Computed values

Within WC, rock-salt SnS (space group Fm-3m) is found to have an atomic volume of 24 Å³ per atom. As measured, it has a volume of 24.39 Å³/atom (diffraction).
Within DFT (PBEsol), ordered Sc<sub>0.5</sub>Ga<sub>0.5</sub>N (space group P3m1) (ε<sub>biax</sub> = +2% in the (0001) plane) is found to have an atomic volume of 13 Å³ per atom.
CaPd<sub>2</sub>P<sub>2</sub> (calcium palladium phosphide) (space group I4/mmm) was studied in DFT-LDA, where its atomic volume equals 16 Å³ per atom.
SiC7 (space group P-43m) was studied in PET-OMAD-S (machine-learned potential), where its atomic volume equals 7 Å³ per atom.
Within DFT (r2SCAN), intermetallic AgAu (space group P3m1) is found to have an atomic volume of 17 Å³ per atom.
ScCaGeH (space group P-6m2) was studied in DFT-LDA, where its atomic volume equals 18 Å³ per atom.
rock-salt NaF (uniaxial strain ε = -1% along [110]) was studied in r²SCAN+D4, where its atomic volume equals 12 Å³ per atom. When unstrained NaF (Fm-3m) is measured, the volume is 12.49 Å³/atom (341 K, diffraction).
Within DFT (PBEsol), intermetallic GaIn<sub>2</sub> (space group Fm-3m) is found to have an atomic volume of 25 Å³ per atom.
loellingite FeAs<sub>2</sub> (external pressure of 5 GPa) was studied in LAK, where its atomic volume equals 15 Å³ per atom. In experiments on FeAs2 (Pnnm) at ambient pressure, the volume is 15.24 Å³/atom (diffraction).
RuAgRh2 (space group P3m1) was studied in DFT (r2SCAN), where its atomic volume equals 15 Å³ per atom.
Within MACE-MPA-0 (machine-learned potential), B1 CdSe is found to have an atomic volume of 24 Å³ per atom. As measured, CdSe (P63mc) has a volume of 28.05 Å³/atom (diffraction).
intermetallic RuAu (space group P-6m2) was studied in DFT-LDA, where its atomic volume equals 15 Å³ per atom.